First-principles data

We ran r²SCAN+SOC on Ti₄Ga₃Al in Pmm2 (using the Zr₄Ga₃Al cell parameters) and found that its theoretical band gap is 0.00 eV.

When CaNiSi₂ in Cmmm is calculated with HSE, the theoretical band gap is 0.00 eV.

We ran r²SCAN+D3(BJ) on Pd3TiTeSe7 in Cm (on the lattice of Pt3TiTeSe7) and found that its theoretical band gap is 0.00 eV.

We ran GGA-PBEsol on HfTiSn₄Al₆ in I4̄2m and found that its theoretical band gap is 0.00 eV.

We ran RS-DDH on H₂TaNbO₆ in R3 and found that its theoretical band gap is 3.87 eV.

When HfNiGe₂ in Pmn2₁ ((100)-plane biaxial strain: +1.5%) is calculated with WC, the theoretical band gap is 0.00 eV.

When strontium metaniobate (SrNb₂O₆) in P3̄1m is calculated with HSE, the theoretical band gap is 5.39 eV. In experiments on SrNb2O6 (P21/c), the band gap is 4.18 eV (powder, UV-vis diffuse reflectance absorption edge).

We ran LDA on CdH12TeO9 in R3 (on the lattice of MgH12TeO9) and found that its theoretical band gap is 4.09 eV.